First-principles data

tetragonal La<sub>4</sub>Ag<sub>3</sub>Au (P4/mmm, tetragonal), external pressure of 4 GPa by r2SCAN meta-GGA => volume 25.9 Å³/atom
tetragonal Mn<sub>5</sub>Ga<sub>2</sub>Ge (I-4m2, tetragonal), biaxially strained by +1% in the (001) plane by DFT (PBEsol) (remark: not the ground state) => volume 12.2 Å³/atom
rhombohedral PtNi<sub>2</sub>In<sub>4</sub> (R-3m, rhombohedral), under uniaxial strain of +3% in the [0001] direction by MACE-MPA-0 (machine-learned potential) => volume 20.2 Å³/atom
CSe2 (Pa-3), at 1 GPa by r²SCAN+D3(BJ) => volume 27.1 Å³/atom
Ni3Fe (Pmmm) by r²SCAN-L => volume 10.9 Å³/atom; vs observed: Ni3Fe (Pm-3m): volume 11.14 Å³/atom (diffraction)
trigonal TiTaNbN<sub>3</sub> (P3m1, trigonal) by PET-OMat-S (machine-learned potential) => volume 10.5 Å³/atom
orthorhombic BaYCuTe<sub>3</sub> (Cmcm, orthorhombic) by PET-OMAD-S (machine-learned potential) => volume 30.0 Å³/atom; vs observed: volume 30.44 Å³/atom (diffraction)
Hf3AuN (Pm-3m), biaxial ε∥ = +1%, (110) plane by r²SCAN+D3(BJ)-ATM => volume 16.9 Å³/atom
monoclinic CuNCO (P2<sub>1</sub>/m, monoclinic), biaxially strained by +0.75% in the (001) plane by r²SCAN+D3(BJ) => volume 12.9 Å³/atom
tetragonal BeCdGeO<sub>4</sub> (I-4, tetragonal) by HSE06 hybrid DFT => volume 12.1 Å³/atom
MoWGe2Si2 (C2/m), at 2.5 GPa by DFT (PBEsol) => volume 14.0 Å³/atom
monoclinic Au<sub>5</sub>BiO<sub>5</sub> (C2/m, monoclinic) by r2SCAN meta-GGA => volume 15.7 Å³/atom
infinite-layer CaFeO<sub>2</sub> (P4/mmm, tetragonal) by DFT (PBEsol) => volume 11.3 Å³/atom; vs observed: volume 12.69 Å³/atom (diffraction)
hexagonal MgGaB<sub>4</sub> (P6/mmm, hexagonal) by r2SCAN meta-GGA => volume 9.3 Å³/atom
tetragonal Pt<sub>5</sub>Pd<sub>2</sub>Zn (I4/mmm, tetragonal), biaxially strained by -2.4% in the (100) plane by DFT (PBEsol) => volume 14.4 Å³/atom
HfFePtSi2 (I-4m2) by HSE06 hybrid DFT => volume 14.4 Å³/atom